β-Sn3N4 in P63/m, C substituting for N (site 1 of 2), 6.25% C
functional: PBE0@PBE
calculated width of the largest electronic gap close to EF: 2.041 eV
calculated energy gap between occupied and unoccupied states: 2.041 eV
net μ_spin per cell: 1 μB
max. atomic spin moment ms: 0.244 μB
experimental value: undoped Sn3N4 (Fd-3m): band gap = 1.6 eV (powder, soft X-ray absorption and emission spectroscopy)

SnGe4STe4 in P1, No. 1, H_i (q = 0) center, 30-atom simulation cell
functional: LDA
calculated width of the largest electronic gap close to EF: 0.559 eV
calculated energy gap between occupied and unoccupied states: 0.000 eV

HfZrO4 in P-42_1m, No. 113, V_Zr (q = 0) center, 24-atom simulation cell
functional: PBEsol
remark: doubtful
calculated width of the largest electronic gap close to EF: 3.266 eV

Sn3SiGe2C6 in Cm, No. 8
functional: RPBE
calculated width of the largest electronic gap close to EF: 1.189 eV
calculated energy gap between occupied and unoccupied states: 1.189 eV

Si3Ge2Sn in P3m1, neutral H interstitial, 24-atom cell
functional: HSE06
calculated width of the largest electronic gap close to EF: 0.323 eV
calculated energy gap between occupied and unoccupied states: 0.000 eV

WSSe in P-6m2, As substituting for Se, 1 in 8
functional: PBE
calculated width of the largest electronic gap close to EF: 0.738 eV
calculated energy gap between occupied and unoccupied states: 0.000 eV
experimental value: WSSe (P3m1): optical gap = 1.9 eV (film, 1 layer, 0 K, photoluminescence)

Li2ZrTeO6 in R3, No. 146, V_Te (q = 0) center, 40-atom simulation cell
functional: PBE
calculated width of the largest electronic gap close to EF: 1.765 eV
calculated energy gap between occupied and unoccupied states: 0.336 eV
experimental value: undoped Li2ZrTeO6 (R3): band gap = 4.06 eV

GaAl2P3 in P3m1, No. 156, Ge_Ga center, doped with 25% germanium
functional: PBEsol
calculated width of the largest electronic gap close to EF: 1.034 eV
calculated energy gap between occupied and unoccupied states: 0.000 eV

Ge3N4 in I-43d, O substituting for N, 1 in 16
functional: r2SCAN+rVV10
calculated width of the largest electronic gap close to EF: 1.766 eV
calculated energy gap between occupied and unoccupied states: 0.000 eV

MgZnGe2O6 in R3, No. 146, Zn_Ge (q = 0) center (site 2 of 2), 40-atom simulation cell
functional: HSE06@PBE
calculated width of the largest electronic gap close to EF: 3.708 eV
calculated energy gap between occupied and unoccupied states: 0.849 eV
net μ_spin per cell: 2 μB
max. atomic spin moment ms: 0.191 μB

MgZn2O3 in P3m1
functional: HSE03
calculated width of the largest electronic gap close to EF: 2.721 eV
calculated energy gap between occupied and unoccupied states: 2.721 eV
experimental value: MgZn2O3 (alloy, P63mc): band gap = 3.99 eV (film, optical transmission)

Rb3Cr2Cl9 in P6_3/mmc, No. 194, Br_Cl center (4-fold site), 1 out of 18
functional: PBE0
calculated width of the largest electronic gap close to EF: 4.309 eV
calculated energy gap between occupied and unoccupied states: 4.309 eV
net μ_spin per cell: 12 μB
max. atomic spin moment ms: 2.738 μB

HfSnS2Se2 in P3m1, No. 156, Sn_Se (q = 0) center (next to 3 Sn), 24-atom simulation cell
functional: PBE0@PBE
calculated width of the largest electronic gap close to EF: 1.339 eV
calculated energy gap between occupied and unoccupied states: 1.339 eV

Sc2TiSiO7 in Cm
functional: B3LYP
calculated width of the largest electronic gap close to EF: 5.984 eV
calculated energy gap between occupied and unoccupied states: 5.984 eV

HfTiO4 in P2_1, No. 4, Nb_Ti center, doped with 12.5% niobium
functional: HSE06
calculated width of the largest electronic gap close to EF: 3.556 eV
calculated energy gap between occupied and unoccupied states: 0.436 eV
net μ_spin per cell: 1 μB
max. atomic spin moment ms: 0.563 μB
experimental value: HfTiO4 (orthorhombic, Pbcn): optical gap = 3.42 eV (film, as deposited, indirect allowed transition, XPS Hf:Ti 0.48:0.52, optical absorption)

Cd3S2Se in P3m1, No. 156, Ga_Cd center (site 5 of 6), 1 out of 18
functional: PBE
remark: doubtful: the moment doesn't fit the electron count, so bands are partly filled on this k-mesh
calculated width of the largest electronic gap close to EF: 0.650 eV
calculated energy gap between occupied and unoccupied states: 0.000 eV